Simulation summary

Formula & Symmetry & Method & Result & expt. \\
\hline
(N$_2$S$_3$)(AsF$_6$)$_2$ & P1 & r2SCAN+D4 & volume 14.1 Å³ per atom & - \\
BaHf(BO3)2 & R-3 & r²SCAN & magnetic moment 0.00 μB per atom & - \\
Li$_2$SeO$_4$·H$_2$O & P2$_1$ & r2SCAN+rVV10 & formation energy -1.44 eV per atom & formation enthalpy -1419 kJ/mol for Li2H2SeO5 (298.15 K, National Bureau of Standards evaluation of thermochemical measurements) \\
NaVWCl6 & P312 & r2SCAN+U & largest atomic moment 2.52 μB; magnetisation 0.30 T & - \\
Sr$_3$Cr$_4$O$_7$ & Cmmm & r2SCAN+U & magnetic moment 0.00 μB per atom & - \\
Li$_2$Y$_2$HgTeSe$_4$ & R3m & r2SCAN+D4 & magnetic moment 0.00 μB per atom & - \\
Y$_2$Ga$_3$ & Cmcm & r²SCAN & largest atomic moment 0.10 μB; magnetisation 0.03 T; size of the spin polarisation at Fermi level 11 %; lead of parallel spins over the best other order 9 meV per magnetic atom & - \\
Rb$_2$MgCrF$_6$ & P4/mmm & r2SCAN+U & largest atomic moment 3.17 μB; magnetisation 0.00 T; lead of parallel spins over the best other order -5.2 meV per magnetic atom & - \\
P$_2$I$_7$O$_6$Cl$_5$ & P1 & r2SCAN+D4 & magnetic moment 0.00 μB per atom & - \\
LiMg$_5$NiMnO$_8$ & Immm & r2SCAN+rVV10 & density 4.24 g/cm³; energy above competing phases 36 meV/atom; cohesive energy 5.20 eV/atom & - \\
K$_2$MgBeF$_6$ & Fm$\bar{3}$m & GGA-PBE & magnetic moment 0.00 μB per atom & - \\
K2(BF4)F & P-421m & r²SCAN & volume 17.8 Å³ per atom & - \\
Na$_3$RhF$_6$ & Fddd & r²SCAN & formation energy -2.49 eV per atom & - \\
RbSbTe$_2$ & C2/c & r2SCAN+rVV10 & volume 42.8 Å³ per atom & - \\
Mg$_2$Co$_3$Si & R$\bar{3}$m & r²SCAN & volume 13.2 Å³ per atom & - \\
Mg$_3$NiO$_4$ & I4/mmm & r2SCAN+U+rVV10 & density 4.42 g/cm³; energy above competing phases -2 meV/atom & - \\